compound & symmetry & case & method & remark & result & experiment \\
\hline
H$_5$NF$_2$ & Imm2, no. 44 & - & DD-PBE0 & - & theoretical lowest direct band-gap energy E$_{dir}$ 13.13 eV & - \\
ordered PbS$_{0.2}$Se$_{0.8}$ & I4/mmm, no. 139 & - & HSEsol & - & theoretical lowest direct band-gap energy E$_{dir}$ 0.668 eV & - \\
CsRbHOCl & P1, no. 1 & +1.5% biaxial strain in the (001) plane & HSE & - & theoretical lowest direct band-gap energy E$_{dir}$ 4.673 eV & - \\
zinc-blende beryllium telluride & - & +0.5% biaxial strain in the (111) plane & DD-PBE0 & - & theoretical lowest direct band-gap energy E$_{dir}$ 4.394 eV & unstrained BeTe (zinc blende, F-43m): smallest direct gap 4.1 eV (300 K, optical reflection) \\
Zn2TiO4 & Imma & on the lattice of Zn2HfO4 & r²SCAN & - & theoretical lowest direct band-gap energy E$_{dir}$ 2.324 eV & unstrained Zn2TiO4 (cubic inverse spinel, Fd-3m): optical gap 3.56 eV (direct Tauc plot, phase assigned within multiphase powder, diffuse reflectance Tauc plot) \\
AlBN2 & P-4m2 & +0.75% biaxial strain in the (110) plane & HSE & - & theoretical lowest direct band-gap energy E$_{dir}$ 4.444 eV & - \\
Al$_4$N$_3$P & Cm, no. 8 & +1.5% shear strain between [010] and [100] & DD-RSH-CAM & - & theoretical lowest direct band-gap energy E$_{dir}$ 1.589 eV & - \\
InAl$_2$P$_2$As & P3m1, no. 156 & on the lattice of GaAl2P2As & GGA-PBEsol & - & theoretical lowest direct band-gap energy E$_{dir}$ 1.986 eV & - \\
Mg$_5$ZnO$_6$ & Amm2, no. 38 & - & r2SCAN50 & - & theoretical lowest direct band-gap energy E$_{dir}$ 7.985 eV & - \\
GeHfO$_4$ & Cmmm, no. 65 & - & CAM-B3LYP & - & theoretical lowest direct band-gap energy E$_{dir}$ 6.530 eV & - \\
ScAgSSe & Cm & -3% biaxial strain in the (010) plane & GGA-PBEsol & - & theoretical lowest direct band-gap energy E$_{dir}$ 1.095 eV & - \\
TiHfSSe$_3$ & P3m1, no. 156 & at 0.5 GPa & HSE & doubtful & theoretical lowest direct band-gap energy E$_{dir}$ 0.747 eV & - \\
Ga$_5$Al$_2$SbAs$_6$ & R3m, no. 160 & +3% uniaxial strain along [11-20] & HSE & - & theoretical lowest direct band-gap energy E$_{dir}$ 0.385 eV; total energy per atom referenced to zero strain 7.676 meV per atom; uniaxial stress σ (positive in tension) 3.361 GPa & - \\
zinc diarsenide (ZnAs$_2$) & Pna2$_1$, no. 33 & on the lattice of ZnP2 & GGA-PBEsol & - & theoretical lowest direct band-gap energy E$_{dir}$ 1.461 eV & unstrained ZnAs2 (P21/c): band gap 0.9 eV (298 K) \\
MgCd$_2$Be$_2$Te$_5$ & I$\bar{4}$m2, no. 119 & +3.38% shear strain between [001] and [110] & HSE & - & theoretical lowest direct band-gap energy E$_{dir}$ 2.423 eV & - \\
ordered Ge$_{0.5}$Si$_{2.5}$C & Pmm2, no. 25 & +1.2% uniaxial strain along [100] & HISS & doubtful & theoretical lowest direct band-gap energy E$_{dir}$ 0.686 eV & - \\
NbCoSn & F-43m & - & DD-RSH-CAM & - & theoretical lowest direct band-gap energy E$_{dir}$ 1.123 eV & - \\
Ti$_2$Si$_3$C$_5$ & P3m1, no. 156 & - & evGW0@r2SCAN & - & theoretical lowest direct band-gap energy E$_{dir}$ 1.426 eV & - \\
Al2Ga2SbAs3 & Pmm2 & +0.75% biaxial strain in the (001) plane & r2SCAN-L & - & theoretical lowest direct band-gap energy E$_{dir}$ 0.843 eV & - \\
GeSi$_5$ & I$\bar{4}$m2, no. 119 & - & HSE12s & - & theoretical lowest direct band-gap energy E$_{dir}$ 1.161 eV & - \\
HfSnSSe3 & P3m1 & - & LDA & doubtful: the gap is so narrow that the bands may be crossed or inverted & theoretical lowest direct band-gap energy E$_{dir}$ 0.981 eV & - \\
InBAl$_2$Sb$_4$ & I$\bar{4}$, no. 82 & - & HISS & - & theoretical lowest direct band-gap energy E$_{dir}$ 1.381 eV; hole eff. mass (directional harmonic avg.) 0.177 m_e & - \\
Li$_2$MgGeS$_2$Se$_2$ & C2, no. 5 & - & DD-PBE0 & - & theoretical lowest direct band-gap energy E$_{dir}$ 3.692 eV & - \\
MgCdZn$_2$Te$_4$ & P$\bar{4}$2m, no. 111 & - & HSE & - & theoretical lowest direct band-gap energy E$_{dir}$ 2.159 eV & - \\
Mg$_2$Hg$_2$SSe$_3$ & P3m1, no. 156 & -3% biaxial strain in the (10-10) plane, other dimensions held & LDA & doubtful: the gap is so narrow that the bands may be crossed or inverted & theoretical lowest direct band-gap energy E$_{dir}$ 0.083 eV & - \\
gamma-magnesium hydride & Pbcn, no. 60 & started as Pca21 & HSE & - & theoretical lowest direct band-gap energy E$_{dir}$ 4.894 eV & - \\
ordered Mg$_{0.5}$Zn$_{0.5}$O & P4/nmm, no. 129 & at 4.5 GPa & revPBE0 & - & theoretical lowest direct band-gap energy E$_{dir}$ 5.731 eV & Mg0.5Zn0.5O (alloy, P63mc): band gap 4.5 eV (film) \\
Ba$_2$LuAgO$_4$ & P4/mmm, no. 123 & on the lattice of Ba2ScAgO4 & HSE & - & theoretical lowest direct band-gap energy E$_{dir}$ 2.933 eV & - \\
LaTeCl & P6$_3$mc, no. 186 & - & PBE0@PBE & - & theoretical lowest direct band-gap energy E$_{dir}$ 4.361 eV & - \\
CGe$_3$Si$_6$ & Imm2, no. 44 & - & LDA & doubtful: the gap is so narrow that the bands may be crossed or inverted & theoretical lowest direct band-gap energy E$_{dir}$ 0.084 eV & - \\
CdHgTe2 & I-42d & - & HSE & - & theoretical lowest direct band-gap energy E$_{dir}$ 0.695 eV & - \\
PtSeSO$_8$ & Cm, no. 8 & -0.8% biaxial strain in the (010) plane & rVV10 & - & theoretical lowest direct band-gap energy E$_{dir}$ 1.804 eV & - \\